## K<sub>4</sub>CdP<sub>2</sub> (space group R-3m)
PBEsol results
V/N: 35.1 Å³/atom

## CaZn<sub>3</sub>O<sub>4</sub> (space group R3m), -1.2% uniaxial strain along [11-20]
rigid-ion Morse (force field) results
V/N: 12.6 Å³/atom

## Y2GaAlO6 (space group P-6m2)
PBE results
V/N: 12.5 Å³/atom

## TiV (space group Pmmn)
PET-MAD-S 1.6 (machine-learned potential) results
V/N: 15.1 Å³/atom

## face-centered cubic Ru
RPBE results
V/N: 14.0 Å³/atom
lab value: Ru (P63/mmc): volume 13.57 Å³/atom (diffraction)

## Ca<sub>2</sub>CdGe (space group Fmmm), -1% uniaxial strain along [001]
PET-OMat-S (machine-learned potential) results
V/N: 25.6 Å³/atom

## Sc<sub>2</sub>InAlN<sub>4</sub> (space group Cmmm), -2% uniaxial strain along [100]
LAK results
V/N: 11.1 Å³/atom

## simple cubic Bi (space group Pm-3m), at 3 GPa
PET-MAD-S 1.6 (machine-learned potential) results
V/N: 32.5 Å³/atom
lab value: Bi (R-3m) at ambient pressure: volume 35.39 Å³/atom (diffraction)

## AuCu3-type LaPd<sub>3</sub>
r²SCAN results
V/N: 18.7 Å³/atom
lab value: volume 18.85 Å³/atom (diffraction)

## B2 TiRu, at 4.5 GPa
PET-OMat-S (machine-learned potential) results
V/N: 14.3 Å³/atom
lab value: TiRu (Pm-3m) at ambient pressure: volume 14.47 Å³/atom (diffraction)

## Mg<sub>2</sub>SnCdS<sub>4</sub> (space group P4/mmm)
PBEsol results
V/N: 19.8 Å³/atom

## ZrWTe<sub>8</sub> (space group P422), -2% biaxial strain in the (110) plane
PBEsol results
V/N: 28.0 Å³/atom

## c-Si
MS2 results
V/N: 20.1 Å³/atom
lab value: volume 20.02 Å³/atom (300 K, diffraction)

## ordered W<sub>0.5</sub>Mo<sub>0.5</sub> (space group Cmme), at 12 GPa
r²SCAN results
V/N: 15.2 Å³/atom

## CdMnS<sub>2</sub> (space group Cm), +1.2% uniaxial strain along [100]
LDA results
V/N: 21.8 Å³/atom

## BiNbI8 (space group C2/m)
PBE+D3(BJ) results
V/N: 38.8 Å³/atom

## TiNbMo<sub>2</sub>N<sub>4</sub> (space group Cm)
PBE results
V/N: 10.3 Å³/atom

## YAlSi<sub>2</sub>O<sub>7</sub> (space group C2/m)
MACE-MPA-0 (machine-learned potential) results
V/N: 11.3 Å³/atom

## Al3Ge (space group P63/mmc)
MACE-MPA-0 (machine-learned potential) results
V/N: 17.0 Å³/atom

## ordered Ta<sub>0.375</sub>Nb<sub>0.625</sub>N (space group P3m1), -0.8% biaxial strain in the (0001) plane
PBEsol results
V/N: 10.5 Å³/atom

## IrCu<sub>3</sub> (space group Cmmm), at 4 GPa
MACE-MPA-0 (machine-learned potential) results
V/N: 12.7 Å³/atom

## ordered Ga<sub>0.5</sub>Al<sub>0.5</sub>N (space group Pmn2<sub>1</sub>), at 4 GPa
PBEsol results
V/N: 10.7 Å³/atom

## ordered Sn<sub>0.25</sub>Si<sub>0.75</sub>C (space group P3m1), +1% biaxial strain in the (0001) plane
PBE results
V/N: 12.1 Å³/atom

## ScFeGe (space group P-62m), +1.6% uniaxial strain along [0001]
CHGNet 0.3.0 (machine-learned potential) results
V/N: 16.0 Å³/atom